DFT results

According to RPBE, a (010)-oriented cotunnite-type CaH2 surface (space group #62) (t_film = 5.3 Å) has an ionization potential of 4.25 eV.
According to r2SCAN, a (100)-oriented Si3CSn2 surface (space group #44) (t_film = 11.2 Å) has an ionization potential of 4.80 eV.
At the PBEsol level, the (111) face of ceria (CeO2) (space group #225) (t_film = 12.5 Å) shows an ionization potential of 6.33 eV. Measurements on CeO2 (Fm-3m) find an ionisation energy of 7.55 eV (film, (111) face, photoelectron spectroscopy).
According to LDA, a (11-20)-oriented Sn2CGe surface (space group #156) (t_film = 3.9 Å) has an ionization potential of 4.56 eV.
According to LAK, a (100)-oriented HPbOBr surface (space group #62) (t_film = 10.9 Å) has an ionization potential of 6.88 eV.
At the PBEsol+D3(BJ) level, a sheet of CuI (space group P4/nmm) (5 layers) shows an ionization potential of 4.62 eV. As measured, CuI (F-43m) has an ionisation energy of 6 eV (photoemission threshold).
According to vdW-DF-cx, a (11-20)-oriented ZnSiN2 surface (space group #160) (t_film = 7.6 Å) has an ionization potential of 5.47 eV.
According to vdW-DF-C09, a 2D form of HfPt2SSe5 (space group #8) (2 layers thick) (remark: doubtful: the cells may differ in a second way, such as a distortion that only some of them made, so their differences needn't come from the stated change) has an ionization potential of 5.44 eV.
According to r2SCAN, the (110) surface of zinc-blende GaSb (space group F-43m) (6.6 Å film) has an ionization potential of 4.80 eV. In the lab, it shows an ionisation energy of 4.91 eV ((110) face).
According to PBEsol, the (100) surface of Sc2AlN3 (space group Cmc21) (10.6 Å film) has an ionization potential of 2.76 eV.
At the r²SCAN+D4 level, a sheet of BiSbTe3 (space group R-3m) (2 layers) shows an ionization potential of 5.05 eV.
According to HSE06@PBE, a 2D form of ordered W0.5Mo0.5SSe (space group #8) (2 layers thick) (remark: doubtful) has an ionization potential of 5.35 eV.
According to LDA, a (11-20)-oriented TlInS2-III surface (t_film = 5.7 Å) has an ionization potential of 4.91 eV.
At the r2SCAN level, a sheet of 3R-MoS2 (space group R3m) (1 layer) shows an ionization potential of 6.14 eV. In the lab, MoS2 (2H monolayer, P63/mmc) shows an ionisation energy of 6.02 eV (monolayer, UPS).
At the HSE06@PBE level, the (110) surface of HfSiO4 (space group F-43m) (8.7 Å film) shows an ionization potential of 7.16 eV.
At the r²SCAN+rVV10 level, a 2D form of ordered Hf0.5Zr0.5Se2 (space group #12) (1L) shows an ionization potential of 5.95 eV.